DFT results

Task: estimate the vdW-DF-cx result for AlB2-type MnB2.
Answer: lattice constant a 2.995 Å and lattice constant c 2.916 Å
Experimentally, MnB2 (P6/mmm) has a = 3.009, c = 3.037 Å (hexagonal).

Task: estimate the rev-vdW-DF2 result for 1T-HfTe2.
Answer: lattice constant a 3.932 Å and lattice constant c 6.690 Å
Experimentally, it has a = 3.951, c = 6.658 Å.

Task: estimate the PBEsol result for Bi3TeO9B in P63.
Answer: lattice constant a 8.822 Å and lattice constant c 5.780 Å
Measurements on it find a = 8.751, c = 5.898 Å (293 K, diffraction).

Task: estimate the r2SCAN result for L21 InTiNi2.
Answer: lattice constant a 6.066 Å
Measurements on it find a = 6.098 Å (X-ray diffraction).

Task: estimate the PBE result for CsB3O5 in P212121.
Answer: lattice constant a 6.046 Å, lattice constant b 8.533 Å and lattice constant c 10.098 Å
Experiment gives it a = 6.213, b = 8.521, c = 9.17 Å (diffraction, on the paper's own axes).

Q: What does PBE give for orthorhombic ZrSrO3 in Pnma?
A: The lattice constant a is 5.877 Å, the lattice constant b is 8.256 Å and the lattice constant c is 5.823 Å.
Experiment gives ZrSrO3 (Pnma) a = 5.804, b = 8.213, c = 5.808 Å (powder X-ray diffraction, on the paper's own axes).

Task: estimate the r2SCAN result for BiCsGeS4 in P21/c.
Answer: lattice constant a 6.656 Å, lattice constant b 6.985 Å, lattice constant c 19.363 Å and cell angle β 111.79 degrees

Task: estimate the vdW-DF2 result for joegoldsteinite (Cr2MnS4).
Answer: lattice constant a 10.305 Å
Measurements on it find a = 10.11 Å (spinel).

Q: What does MS2 give for Ta2Rb3AsS11 in Cc?
A: The lattice constant a is 14.537 Å, the lattice constant b is 13.174 Å, the lattice constant c is 9.725 Å and the cell angle β is 98.42 degrees.

Q: What does optB86b-vdW give for Cs2Cd3Te4 (cesium cadmium telluride) in Ibam?
A: The lattice constant a is 6.723 Å, the lattice constant b is 13.170 Å and the lattice constant c is 15.406 Å.
In experiments on it, a = 6.667, b = 13.01, c = 15.39 Å (diffraction, on the paper's own axes).

Q: What does OFR2 give for alpha-Sm in R-3m?
A: The lattice constant a is 3.625 Å and the lattice constant c is 26.069 Å.
As measured, Sm (R-3m) has a = 3.63, c = 26.21 Å (rhombohedral).

Q: What does r²SCAN+rVV10 give for double perovskite TaAlCa2O6?
A: The lattice constant a is 5.349 Å, the lattice constant b is 5.409 Å, the lattice constant c is 9.276 Å and the cell angle β is 125.07 degrees.

Task: estimate the r²SCAN+rVV10 result for GaBr3 (gallium bromide) in P21/c.
Answer: lattice constant a 8.793 Å, lattice constant b 5.536 Å, lattice constant c 10.900 Å and cell angle β 107.80 degrees

Q: What does OFR2 give for trigonal SbI3?
A: The lattice constant a is 7.417 Å and the lattice constant c is 20.790 Å.
When SbI3 (R-3) is measured, a = 7.48 Å (BiI3 type).

Task: estimate the OFR2 result for AuCd-type PtMo.
Answer: lattice constant a 4.460 Å, lattice constant b 2.723 Å and lattice constant c 4.925 Å
In experiments on PtMo (Pmma), a = 4.475, b = 2.729, c = 4.914 Å (on the paper's own axes).

Q: What does optB86b-vdW give for NaScSe2O6 in Pnma?
A: The lattice constant a is 12.671 Å, the lattice constant b is 5.532 Å and the lattice constant c is 8.166 Å.
In experiments on it, a = 12.807, b = 5.465, c = 8.141 Å (298 K, diffraction, on the paper's own axes).

Task: estimate the r²SCAN0 result for rock-salt SrSe in Fm-3m.
Answer: lattice constant a 6.259 Å
As measured, it has a = 6.24 Å (NaCl type).

Task: estimate the vdW-DF3-opt2 result for LaRu4Sb12 (lanthanum ruthenium antimonide) in Im-3.
Answer: lattice constant a 9.343 Å
When it is measured, a = 9.274 Å (filled skutterudite, Sb flux grown).

Task: estimate the rVV10 result for rock-salt LaP.
Answer: lattice constant a 6.089 Å
When it is measured, a = 6.02 Å (cubic).

Task: estimate the SCAN result for α-NbO2 in I41/a.
Answer: lattice constant a 13.700 Å and lattice constant c 5.994 Å
In the lab, it shows a = 13.7, c = 5.987 Å (low-temperature tetragonal, 298 K).

Task: estimate the HSE06+D3 result for CaNb2O6 in Pbcn.
Answer: lattice constant a 14.882 Å, lattice constant b 5.693 Å and lattice constant c 5.172 Å
As measured, CaNb2O6 (Pbcn) has a = 14.986, b = 5.748, c = 5.225 Å (powder, X-ray diffraction, on the paper's own axes).

Task: estimate the BEEF-vdW result for A15 IrNb3.
Answer: lattice constant a 5.171 Å
Experimentally, IrNb3 (Pm-3n) has a = 5.139 Å (A15).

Task: estimate the r2SCAN result for Cu2Mg Laves phase.
Answer: lattice constant a 6.975 Å
In experiments on it, a = 7.044 Å (cubic).

Task: estimate the r²SCAN+D4 result for AlTa4C3 MAX phase.
Answer: lattice constant a 3.121 Å and lattice constant c 24.125 Å
In experiments on it, a = 3.112, c = 24.111 Å (293 K, diffraction).